{"compound": "CrV(BO3)2", "space_group": "R-3, #148", "method": "DFT (r2SCAN)", "maximum local moment m_max [μB]": 2.49, "volume magnetization μ0M [T]": 0.66, "magnetic energy difference ΔE = E_other − EFM (lowest-energy other order) [meV per magnetic atom]": 8}
{"compound": "europium(II) phosphate", "space_group": "P-3, #147", "method": "DFT (r2SCAN)", "remark": "the magnetic order is undecided", "maximum local moment m_max [μB]": 6.75, "volume magnetization μ0M [T]": 1.13, "magnetic energy difference ΔE = E_other − EFM (lowest-energy other order) [meV per magnetic atom]": 0.0}
{"compound": "gadolinium scandium osmium chloride (Gd2Sc2OsCl4)", "space_group": "Cc, #9", "method": "DFT (r2SCAN)", "maximum local moment m_max [μB]": 7.07, "volume magnetization μ0M [T]": 0.00, "magnetic energy difference ΔE = E_other − EFM (lowest-energy other order) [meV per magnetic atom]": -7}
{"compound": "Ta2Co2NiSi", "space_group": "Ama2", "method": "DFT (r2SCAN)", "maximum local moment m_max [μB]": 0.22, "volume magnetization μ0M [T]": 0.13, "modulus of the electron spin polarization P(EF) [%]": 12, "magnetic energy difference ΔE = E_other − EFM (lowest-energy other order) [meV per magnetic atom]": 1}
{"compound": "chromium niobium sulfide (CrNb3S6)", "space_group": "P6_322, #182", "method": "DFT (PBE)", "maximum local moment m_max [μB]": 2.63, "volume magnetization μ0M [T]": 0.20, "modulus of the electron spin polarization P(EF) [%]": 92, "magnetic energy difference ΔE = E_other − EFM (lowest-energy other order) [meV per magnetic atom]": 23, "experiment": "net moment = 0.29 μB/atom (give or take 0.1, with its helix polarised by a field, at a low temperature, by magnetometry, on a single crystal)"}
{"compound": "Fe3V3O8", "space_group": "R-3m", "method": "DFT (r2SCAN)", "maximum local moment m_max [μB]": 3.65, "volume magnetization μ0M [T]": 0.55, "modulus of the electron spin polarization P(EF) [%]": 100}
{"compound": "Sr2MnO3F", "space_group": "P4/nmm, #129", "method": "hybrid DFT (HSE06)", "maximum local moment m_max [μB]": 3.17, "volume magnetization μ0M [T]": 0.00}
{"compound": "sodium barium gadolinium telluride (NaBa2GdTe4)", "space_group": "I-42d, #122", "method": "r2SCAN+rVV10", "remark": "the magnetic order is undecided", "maximum local moment m_max [μB]": 7.05, "volume magnetization μ0M [T]": 0.24, "magnetic energy difference ΔE = E_other − EFM (lowest-energy other order) [meV per magnetic atom]": 0.0}
{"compound": "potassium iron oxide (K2Fe6O9)", "space_group": "C2, #5", "method": "r2SCAN+U", "maximum local moment m_max [μB]": 3.59, "volume magnetization μ0M [T]": 0.00, "magnetic energy difference ΔE = E_other − EFM (lowest-energy other order) [meV per magnetic atom]": -244}
{"compound": "lead chromium selenide (PbCr2Se4)", "space_group": "P2/m, #10", "method": "DFT (r2SCAN)", "maximum local moment m_max [μB]": 2.98, "volume magnetization μ0M [T]": 0.41, "modulus of the electron spin polarization P(EF) [%]": 80, "magnetic energy difference ΔE = E_other − EFM (lowest-energy other order) [meV per magnetic atom]": 6}
{"compound": "Heusler Ru2FeSi", "method": "r2SCAN+rVV10", "maximum local moment m_max [μB]": 3.21, "volume magnetization μ0M [T]": 0.95, "modulus of the electron spin polarization P(EF) [%]": 81, "magnetic energy difference ΔE = E_other − EFM (lowest-energy other order) [meV per magnetic atom]": 106, "experiment": "ordered moment = 3.7 μB (Heusler, L21/B2, for Fe, 4.2 K)"}
{"compound": "AgTiVSe4", "space_group": "P2/m", "method": "r2SCAN+rVV10", "maximum local moment m_max [μB]": 1.83, "volume magnetization μ0M [T]": 0.16, "modulus of the electron spin polarization P(EF) [%]": 90, "magnetic energy difference ΔE = E_other − EFM (lowest-energy other order) [meV per magnetic atom]": 5}
{"compound": "manganese vanadium oxide (MnVO3)", "space_group": "Cc, #9", "method": "DFT (r2SCAN)", "maximum local moment m_max [μB]": 3.35, "volume magnetization μ0M [T]": 0.00, "magnetic energy difference ΔE = E_other − EFM (lowest-energy other order) [meV per magnetic atom]": -14}
{"compound": "Cm2SeF4", "space_group": "R-3m, #166", "method": "DFT (r2SCAN)", "maximum local moment m_max [μB]": 6.46, "volume magnetization μ0M [T]": 0.00, "magnetic energy difference ΔE = E_other − EFM (lowest-energy other order) [meV per magnetic atom]": -3}
{"compound": "intermetallic EuYbGa4", "space_group": "P-6m2, #187", "method": "DFT (r2SCAN)", "maximum local moment m_max [μB]": 6.79, "volume magnetization μ0M [T]": 0.00, "modulus of the electron spin polarization P(EF) [%]": 0.0, "magnetic energy difference ΔE = E_other − EFM (lowest-energy other order) [meV per magnetic atom]": -6}
{"compound": "manganese(III) oxide", "space_group": "Iba2, #45", "method": "r2SCAN+rVV10", "maximum local moment m_max [μB]": 3.11, "volume magnetization μ0M [T]": 0.00, "magnetic energy difference ΔE = E_other − EFM (lowest-energy other order) [meV per magnetic atom]": -79, "experiment": "Mn2O3 (Pbca): ordered moment = 3.5 μB (for Mn, 2 K, neutron powder diffraction)"}
{"compound": "intermetallic ScMn4Zn4Ga4", "space_group": "I4/mmm, #139", "method": "DFT (r2SCAN)", "maximum local moment m_max [μB]": 3.48, "volume magnetization μ0M [T]": 0.00, "modulus of the electron spin polarization P(EF) [%]": 0.0, "magnetic energy difference ΔE = E_other − EFM (lowest-energy other order) [meV per magnetic atom]": -63.2}
{"compound": "calcium manganese chloride (CaMnCl6)", "space_group": "R3, #146", "method": "r2SCAN+U", "maximum local moment m_max [μB]": 3.18, "volume magnetization μ0M [T]": 0.16, "magnetic energy difference ΔE = E_other − EFM (lowest-energy other order) [meV per magnetic atom]": 2}
{"compound": "MnOF", "space_group": "I4_1/a, #88", "method": "DFT (r2SCAN)", "maximum local moment m_max [μB]": 3.17, "volume magnetization μ0M [T]": 0.00, "magnetic energy difference ΔE = E_other − EFM (lowest-energy other order) [meV per magnetic atom]": -56}
{"compound": "Na2Cu2Si4O11", "space_group": "P-1, #2", "method": "DFT (r2SCAN)", "maximum local moment m_max [μB]": 0.71, "volume magnetization μ0M [T]": 0.00, "magnetic energy difference ΔE = E_other − EFM (lowest-energy other order) [meV per magnetic atom]": -13}
{"compound": "nickel rhodium hydride (Ni7Rh4H4)", "space_group": "I4/mmm, #139", "method": "DFT (r2SCAN)", "remark": "the magnetic order is undecided", "maximum local moment m_max [μB]": 0.80, "volume magnetization μ0M [T]": 0.31, "modulus of the electron spin polarization P(EF) [%]": 34, "magnetic energy difference ΔE = E_other − EFM (lowest-energy other order) [meV per magnetic atom]": 3}
{"compound": "V3O4F", "space_group": "Cc, #9", "method": "r2SCAN+U", "maximum local moment m_max [μB]": 1.48, "volume magnetization μ0M [T]": 0.00, "magnetic energy difference ΔE = E_other − EFM (lowest-energy other order) [meV per magnetic atom]": -18}
{"compound": "bismuth vanadium oxide (Bi2VO5)", "space_group": "Cmc2_1, #36", "method": "r2SCAN+U+rVV10", "remark": "the magnetic order is undecided", "maximum local moment m_max [μB]": 0.68, "volume magnetization μ0M [T]": 0.11, "magnetic energy difference ΔE = E_other − EFM (lowest-energy other order) [meV per magnetic atom]": 0.0}
{"compound": "potassium chromium sulfide (KCrS)", "space_group": "P4/nmm, #129", "method": "DFT (r2SCAN)", "maximum local moment m_max [μB]": 3.65, "volume magnetization μ0M [T]": 0.00, "magnetic energy difference ΔE = E_other − EFM (lowest-energy other order) [meV per magnetic atom]": -506}
{"compound": "VOF", "space_group": "Pmn21", "method": "PBE+U", "maximum local moment m_max [μB]": 1.52, "volume magnetization μ0M [T]": 0.68, "magnetic energy difference ΔE = E_other − EFM (lowest-energy other order) [meV per magnetic atom]": 3}
{"compound": "intermetallic LiTi4MnBi2", "space_group": "I4/mcm, #140", "method": "DFT (r2SCAN)", "remark": "the magnetic order is undecided", "maximum local moment m_max [μB]": 2.26, "volume magnetization μ0M [T]": 0.00, "modulus of the electron spin polarization P(EF) [%]": 0.0, "magnetic energy difference ΔE = E_other − EFM (lowest-energy other order) [meV per magnetic atom]": -1}
{"compound": "cerium nickel germanide (CeNiGe3)", "space_group": "Cmmm, #65", "method": "DFT (r2SCAN)", "remark": "the magnetic order is undecided", "maximum local moment m_max [μB]": 0.87, "volume magnetization μ0M [T]": 0.00, "modulus of the electron spin polarization P(EF) [%]": 0.0, "magnetic energy difference ΔE = E_other − EFM (lowest-energy other order) [meV per magnetic atom]": -3}
{"compound": "manganese ruthenium fluoride (MnRuF6)", "space_group": "R-3, #148", "method": "r2SCAN+U", "maximum local moment m_max [μB]": 4.18, "volume magnetization μ0M [T]": 0.00}
{"compound": "chromium vanadium fluoride (CrVF5)", "space_group": "C2/c, #15", "method": "r2SCAN+U", "maximum local moment m_max [μB]": 3.06, "volume magnetization μ0M [T]": 0.00, "magnetic energy difference ΔE = E_other − EFM (lowest-energy other order) [meV per magnetic atom]": -1, "experiment": "saturation moment per atom = 0.123 μB"}
{"compound": "Fe2BrF5", "space_group": "P4/nbm, #125", "method": "r2SCAN+rVV10", "maximum local moment m_max [μB]": 3.89, "volume magnetization μ0M [T]": 0.00, "magnetic energy difference ΔE = E_other − EFM (lowest-energy other order) [meV per magnetic atom]": -225.2}
{"compound": "molybdenum tetrafluoride", "space_group": "Fddd, #70", "method": "r2SCAN+rVV10", "maximum local moment m_max [μB]": 1.21, "volume magnetization μ0M [T]": 0.41, "magnetic energy difference ΔE = E_other − EFM (lowest-energy other order) [meV per magnetic atom]": 2}
{"compound": "lithium chromium chloride (Li2CrCl4)", "space_group": "Imma, #74", "method": "r2SCAN+U", "maximum local moment m_max [μB]": 3.50, "volume magnetization μ0M [T]": 0.00, "magnetic energy difference ΔE = E_other − EFM (lowest-energy other order) [meV per magnetic atom]": -9}